Simulation summary

[r2SCAN] CsCl-type YRh: calculated density = 7.99 g/cm3, E_compound − E_competing phases = -81 meV/atom, atomisation energy per atom = 5.65 eV atom⁻¹, density of states at the Fermi energy = 0.44 per eV per atom
[PBE] tetragonal LaIrSi (P4/nmm, #129), spin polarisation off: calculated density = 9.09 g/cm3, atomisation energy per atom = 6.31 eV atom⁻¹, density of states at the Fermi energy = 0.22 per eV per atom
[r2SCAN+rVV10] rhombohedral TlPrTe2 (R-3m, #166): compression modulus = 34 GPa
[HSE06] orthorhombic YBC (Cmcm, #63): V/N = 12.9 A^3/atom
[r2SCAN linear response] tetragonal RbCoO2 (I-42d, #122), transition: Néel: Weiss constant θ from linear-response Jij = -1110 K, spin-wave bandwidth (linear response) = 185 meV, magnon velocity from linear response = 59.6 km s⁻¹
[r2SCAN+rVV10] TlInF6 (R-3): formation enthalpy = -2.41 eV atom⁻¹
[PBE] rhombohedral magnesium orthotellurate (R-3, #148): formation enthalpy = -2.10 eV atom⁻¹
[HSE06] monoclinic WSb2O6 (Pc, #7): calculated energy band gap = 2.77 eV [observed: WSb2O6 (P-1): band gap = 2.38 eV (nanostructure, UV-vis absorption edge of a suspension)]
[r2SCAN] Na2PdH4 (I4/mmm): compression modulus = 24 GPa
[PBEsol] tavorite-type basic iron sulfate: formation enthalpy = -1.30 eV atom⁻¹
[G0W0 with the Wannier-Mott model (from r2SCAN)] rhombohedral LaNb3O6 (R32, #155) (remark: estimated for the indirect exciton, with the direct one at 2.29 eV, and with the binding by the Wannier-Mott model): calculated G0W0+BSE optical gap = 1.68 eV
[r2SCAN] HfTaCo2 (Fm-3m): site magnetic moment (max.) = 1.53 μB, magnetic polarization J = 0.56 T, absolute value of the spin polarization at EF = 76 %, E(lowest non-FM order) − E(FM) = 16.9 meV per magnetic atom
[r2SCAN+rVV10] tetragonal niobium oxytrifluoride (P-421m, #113): calculated density = 4.16 g/cm3, E_compound − E_competing phases = 61 meV/atom, atomisation energy per atom = 5.68 eV atom⁻¹
[r2SCAN] monoclinic Li2Be3GeN4 (C2/m, #12): net magnetization = 0.00 Bohr magnetons per atom
[r2SCAN] trigonal Mn4Ta2O9 (P-3c1, #165): net magnetization = 0.00 Bohr magnetons per atom
[PBE] tetragonal KCuMnS2 (I-4m2, #119): calculated energy band gap = 1.46 eV